Fe₆Si (R3̄m), spin polarisation off by r²SCAN → lattice parameter a 3.858 Å, c lattice constant 16.71 Å, volumetric mass density 8.402 g cm⁻³, avg. NN distance rNN 2.298 Å
vanadium diarsenide (I4/mmm) by HSE06 → θD from the mean sound velocity 434.0 K
KCN (R3m), at 5 GPa by BLYP → theoretical VBM–CBM gap 4.70 eV
rhombohedral double perovskite Ba₂BiSbO₆, ε_biax = +1% in the (0001) plane by r²SCAN → mean atomic volume 15.9 Å³/atom [experimental value: unstrained Ba2BiSbO6 (R-3): volume 15.66 Å³/atom (diffraction)]
Hf3Co4Ga (P4/mmm) by GGA-PBEsol → mean atomic volume 14.2 Å³/atom
Zr₃TiSe (Pm3̄m) by AM05 → density of states within about 0.2 eV of the Fermi energy 1.056 states/eV per atom
Y₃TaO₇ (Cmcm), -3% biaxial strain in (010), no Poisson relaxation by AK13 → theoretical VBM–CBM gap 3.91 eV
In3GaBP5 (R3m) by PET-OMat-S (machine-learned potential) → mean atomic volume 22.3 Å³/atom
Ca₃Ga₂O₆ (I4/mmm) by r²SCAN → 50th-percentile optical transition energy 9.093 eV
ruthenium monoboride (P6̄m2), uniaxial strain ε = +0.8% along [112̄0] by TPSS → theoretical VBM–CBM gap 0.00 eV
RuPtAl (Cmcm) by GGA-PBEsol → density of states within about 0.2 eV of the Fermi energy 0.856 states/eV per atom
IrPd7 (Fm-3m) by SevenNet-l3i5 (machine-learned potential) → Hill-averaged shear modulus GH 60.41 GPa, VRH Young's modulus 163.7 GPa, elastic stiffness coefficient c11 233.0 GPa, elastic stiffness coefficient c12 165.8 GPa, elastic stiffness coefficient c44 89.42 GPa, Poisson's ratio (Voigt–Reuss–Hill average) 0.355